First-principles data

Hf₂N₃Sc₂ in C2/m was studied in HISS, where its average DOS within approximately ±0.2 eV of the Fermi level equals 0.225 states/eV per atom.

Within PBEsol, Sn at the Ga position (5-fold site) in Ga₂IrLaPt in Cmme (1 out of 12) is found to have an average DOS within approximately ±0.4 eV of the Fermi level of 0.545 states/eV per atom.

Within r²SCAN, AgAuCaPd in I-4m2 is found to have an a-axis lattice constant of 4.235 Å, a c of 8.349 Å, a crystallographic density D_x of 10.01 g/cm^3, an avg. NN distance r_NN of 2.973 Å and a shortest interatomic distance of 2.973 Å.

the O₄Sr₂Tc (0 0 1) surface in I4/mmm (12.8 Å thick layer) was studied in PBEsol, where its specific surface energy equals 0.8 J m-2.

Within PBEsol, AsGe₂P₃Zn₂ in C2 is found to have a m_e* of 0.22 m_e.

A 2D slab of Se₆TeTi₂ in C2/m (layer count 1) was studied in rVV10, where its E_vac − E_CBM equals 5.3 eV.

BaSrCa6Se8 in Imm2 was studied in LDA, where its harmonic mean of the directional hole effective masses equals 0.396 m_e.

The (110) surface of YScCu2 in P4/mmm (9.4 Å film) was studied in vdW-DF-cx (remark: doubtful), where its average DOS within approximately ±0.2 eV of the Fermi level equals 0.992 states/eV per atom.

Within r²SCAN, a neutral Ga vacancy in CdGa2SiO6 in P-3m1 (40-atom cell) is found to have a total spin magnetic moment of the cell of 3 Bohr magnetons and a largest on-site spin moment of 0.808 Bohr magnetons.

Within HSEsol, AgBa₂CuSc₂Se₆ in Pm (remark: doubtful: it includes the strain energy of another functional's geometry) is found to have an enthalpy of mixing ΔH_mix from the P21/m end members BaScCuSe₃ and BaScAgSe₃ of 7.931 meV/atom.

Cd at the Au position in AuSiSr in P-6m2 (1 out of 8) was studied in LDA, where its average DOS within approximately ±0.4 eV of the Fermi level equals 0.534 states/eV per atom.

Within HSE03, a neutral Mo vacancy in MoN₅Ta₂W₂ in P-6m2 (40-site supercell) is found to have an average DOS within approximately ±0.4 eV of the Fermi level of 0.260 states/eV per atom.

Within MS2, Se substituting for S (site 1 of 2) in Ba2CaB2S6 in C2/m (1 in 18) is found to have a calculated largest spacing between adjacent energy levels near the Fermi level of 2.512 eV and a calculated energy of the lowest unoccupied state relative to the highest occupied state of 2.512 eV.

The (010) surface of Cu2HgGeS3Se in Cm (7.8 Å film) was studied in HISS, where its E_vac − E_CBM equals 4.3 eV.

the GaRhZr₄ (1 0 0) surface in I422 (9.9 Å thick layer) was studied in r²SCAN, where its specific surface energy equals 2.0 J m-2.

the N₃NbTiZr (0 1 0) surface in C2/c (9.3 Å thick layer) was studied in PBEsol, where its specific surface energy equals 2.6 J m-2.

Within r²SCAN, the Au₂Y (0 0 1) surface in I4/mmm (17.9 Å thick layer) is found to have an electron work function of 4.6 eV.

Experiment gives undoped O2Zr (P21/c) a band gap of 5.5 eV. Within TM, Rh at the Zr position in monoclinic O₂Zr in P2₁/c (1 out of 8) is found to have a calculated largest spacing between adjacent energy levels near the Fermi level of 1.651 eV and a calculated energy of the lowest unoccupied state relative to the highest occupied state of 0.305 eV.

Pb₃SSeTe in C2/m was studied in r2SCAN+rVV10 (remark: doubtful: it includes the strain energy of another functional's geometry), where its E_form equals -0.6 eV per atom.

the FFrO₂Se (0 1 0) surface in P2₁/m (13.2 Å thick layer) was studied in sX-LDA, where its calculated bandgap equals 4.9 eV.

A neutral Cd vacancy (site 3 of 3) in MgCd3Se4 in P3m1 (32-atom cell, from the pure elements) was studied in LDA (remark: doubtful: it includes the strain energy of another functional's geometry), where its energy of formation equals 3.6 eV.

Within r2SCAN+D3(BJ)-ATM, Te at the As position in As₂Ba₂Ca₂O in I4/mmm (1 out of 10) is found to have a substitutional energy of -0.2 eV.

The neutral As self-interstitial in AsIn₈P₆Sb in Pm (32-atom supercell, elemental reference states) was studied in vdW-DF (remark: doubtful: it includes the strain energy of another functional's geometry), where its energy of formation equals 3.4 eV.

Within optB88-vdW, Si at the Al position in AlB₂N₃ in P6₃mc (12.5% Si-doped) is found to have a total spin magnetic moment of the cell of 1 Bohr magnetons and a largest on-site spin moment of 0.202 Bohr magnetons.